HSE06 with spin-orbit coupling where it matters, averaged at 300 K, over all directions run on Pb2S5 in P1 finished: average effective mass of holes with the HSE06 hybrid functional = 0.56 m_0
DFT (r2SCAN) run on (001) Rh2Pt surface in Pnma finished: surface formation energy = 2.46 J/m^2
DFT-PBEsol run on YZr2N3 in I4/mmm finished: bulk modulus = 232 GPa
DFT (r2SCAN) run on FePt15Sc16O56 in R-3m finished: net magnetic moment μ = 0.02 Bohr magnetons per atom
DFT (r2SCAN) run on Fe3Pd2 in I4/mmm finished: average energy of a set of vacancies = 1.50 eV
DFT (r2SCAN) run on MgRh6SiAs3 in P-6m2 finished: bulk modulus = 199 GPa
DFT-PBEsol run on Pd6B in C2/c finished: formation energy per atom = -0.20 eV atom⁻¹
the study of a defect (r²SCAN, against HSE06's band edges) run on Ag3Cu3P2S8 in P1, interstitial Al finished: ΔE_f of the defect at midgap under optimal growth conditions for its formation = 3.58 eV, interstitial formation energy at mid-gap (elemental reference) = 0.94 eV
r²SCAN+U, at the ground state's structure run on Ba2LuSbO6 in Fm-3m finished: predicted Ce³⁺ 5d level position below the host CBM = -0.61 eV
an optimally tuned hybrid (PBE-based) run on Ag2ZnSiTe4 in I-4 finished: optimally tuned α_SR = 31.9 %, Wannier function spread (tuning orbital) = 3.16 Å²
HSEsol run on In2Te2S in Imm2 finished: net magnetic moment μ = 0.00 Bohr magnetons per atom
DFT (r2SCAN) run on BaMg2In2 in I4/mmm finished: mass density = 4.62 g/cc, energy relative to the most stable decomposition products = -23 meV atom⁻¹, crystal binding energy relative to isolated atoms = 2.47 eV atom⁻¹, DOS(E_F) = 0.44 per eV per atom
SCAN run on magnesium dimolybdate in P21/c finished: volume per atom = 15.6 Å³ per atom; vs experiment: volume = 15.68 Å³/atom (diffraction)
HSEsol run on Zn15SnSi16As16P16 in C2 finished: theoretical E_g = 0.48 eV
DFT (r2SCAN) run on Y15MoAu16 in Fm-3m finished: modulus of rigidity = 32 GPa, modulus of elasticity = 87 GPa
hybrid DFT (HSE06) run on Cd8Se7S in F-43m finished: theoretical electronic band gap E_g with SOC included = 1.40 eV
DFT (r2SCAN) run on MgAlCrO4 spinel in Imma finished: net magnetic moment μ = 0.00 Bohr magnetons per atom
RPBE run on (100) Pd5S2 surface in C2/c finished: DFT (RPBE) adsorption energy for O* = 1.514 eV, RPBE-calculated adsorption energy E_ads for OOH = 4.24 eV, RPBE adsorption energy of O relative to that of OOH = -2.72 eV
DFT (r2SCAN) run on (100) CoNiPt2 surface in P4/mmm finished: work function φ = 4.65 eV
DFT (r2SCAN) run on (312) Hf2Ga surface in I4/mcm finished: surface formation energy = 2.02 J/m^2
r²SCAN+rVV10 run on Rb3CuSe2 in R-3c finished: formation energy per atom = -1.03 eV atom⁻¹
DFT (r2SCAN) run on Ti6CN2 in P42/mnm finished: modulus of rigidity = 131 GPa, modulus of elasticity = 326 GPa
DFT (r2SCAN) run on Ti5Si4 in Pnma, isolated Rh impurity finished: enthalpy of solution of Rh = -1.11 eV, Rh solution enthalpy at saturation = 0.38 eV, change in crystal volume on incorporating a single rhodium impurity = -5.7 Å³
r²SCAN+rVV10 run on InClF2 in P42/mnm finished: modulus of rigidity = 23 GPa, modulus of elasticity = 58 GPa
an optimally tuned hybrid with spin-orbit coupling run on WMoO6 in Amm2 finished: theoretical E_g = 3.01 eV
DFT (r2SCAN) run on (221) KBaGdMo3O12 surface in C2 finished: surface formation energy = 0.55 J/m^2
r²SCAN+rVV10 run on Ba5In4Te4S7 in Imm2 finished: volume per atom = 31.6 Å³ per atom; vs experiment: volume = 31.43 Å³/atom (293 K, diffraction)
r²SCAN+rVV10 run on Nb5Al in Cmmm finished: bulk modulus = 170 GPa
the study of a defect in HSE06 (with r²SCAN's lattice and size correction) run on Zn2SnSiAs4 in I-4, Nb on Sn's site finished: HSE06 donor ionization energy = 1.24 eV, HSE06 defect acceptor level above the VBM = 1.02 eV, depth of the deepest CTL from the closest band edge (HSE06 hybrid functional) = 0.41 eV
DFT (r2SCAN) run on RbY3O5 in Pnma, (001) surface, on: cation (remark: with the H2O and NH3 split) finished: H2O adsorption energy minus NH3 adsorption energy on a metal/metalloid cation = -0.96 eV
DFT (r2SCAN) run on ZnBeTe2 in I-42d finished: bulk modulus = 54 GPa
hybrid DFT (HSE06) run on Cd11Zn4ZrTe16 in I-42m finished: theoretical E_g = 0.32 eV